{"formula": "PbBiO2Cl", "sg": "Cmcm", "xc": "BEEF-vdW", "calculated E_gap [eV]": 2.26, "lab value": "optical gap 2.45 eV (at an unstated temperature, by diffuse reflectance, on a powder)"}